Computed values

Task: estimate the DFT (PBE) result for Ge3C5 [P-43m].
Answer: theoretical minimum direct band gap 1.816 eV

Q: What does GLLB-SC give for polar orthorhombic ZrO2 (+2.4% uniaxial deformation along [100])?
A: The theoretical minimum direct band gap is 7.091 eV.
In experiments on unstrained ZrO2 (monoclinic, P21/c), the smallest direct gap is 5.3 eV (electron energy loss spectroscopy).

Q: What does DFT (PBE) give for Ca4ZnO5 [I4/mmm] (-1.5% uniaxial deformation along [001])?
A: The theoretical minimum direct band gap is 2.731 eV.

Q: What does PBE0@PBE give for K3Ta2NbO9 [P4/mmm] (+4.5% shear strain between [100] and [001])?
A: The theoretical minimum direct band gap is 4.629 eV.

Q: What does HSE06@PBE give for phenacite-type Ge3N4 (+1.5% isotropic strain within the (0001) plane)?
A: The theoretical minimum direct band gap is 3.234 eV.

Q: What does PBE0@PBE give for Hf3Si3N8 [Pm] (on the lattice of Ge3Si3N8)?
A: The theoretical minimum direct band gap is 3.558 eV.

Task: estimate the PBEsol+D3(BJ) result for zinc-blende ZnO (-2% isotropic strain within the (111) plane).
Answer: theoretical minimum direct band gap 0.808 eV
Experiment gives unstrained ZnO (zinc blende, F-43m) a band gap of 3.27 eV.

Task: estimate the PBE0@PBE result for LaLuO3 [P3m1] (-1% uniaxial deformation along [0001]).
Answer: theoretical minimum direct band gap 7.100 eV
As measured, unstrained LaLuO3 (perovskite, Pnma) has an optical gap of 5.6 eV.